DFT results

Cs$_{2}$AgLaCl$_{6}$ (Fm-3m) was studied in PBE, where its calculated E$_{g}$ equals 3.6 eV.
Within LDA, NaSbO$_{3}$ (Pm-3m) (remark: doubtful) is found to have a mean atomic volume of 12 Å3/atom. In experiments on NaSbO3 (R-3), the volume is 12.92 Å³/atom (diffraction).
Within r2SCAN+SOC, YBiSbO4Br (I4/mmm) is found to have a calculated E$_{g}$ of 1.2 eV.
ordered Mg$_{0.5}$Cd$_{0.25}$Zn$_{0.25}$Te (Pm) (Pm ordered phase, 46% dissimilar pairs) was studied in PET-OMAD-S (machine-learned potential), where its mean atomic volume equals 32 Å3/atom.
GaAl$_{2}$N$_{3}$ (Cm) (ε$_{biax}$ = +0.5% in the (001) plane) was studied in PBE, where its length of lattice vector a equals 11.63 Å, its b lattice parameter equals 3.173 Å, its lattice parameter c equals 7.455 Å, its crystal density equals 4.139 g/cc, its mean nearest-neighbor separation equals 1.916 Å and its shortest Al–neighbor distance in the first coordination shell equals 1.898 Å.
Within r²SCAN, rhombohedral CdSnO$_{3}$ (remark: doubtful: it includes the strain energy of another functional's geometry) is found to have a total energy with respect to the C2/m structure of -115.0 meV atom⁻¹.
LaNbC$_{2}$ (R-3m) was studied in PET-OMat-S (machine-learned potential), where its mean atomic volume equals 15 Å3/atom.
Within PET-OMat-S (machine-learned potential), CoNi$_{2}$Cu (C2/m) (remark: without LO-TO splitting) is found to have a highest Γ-point phonon frequency of 290 cm^-1.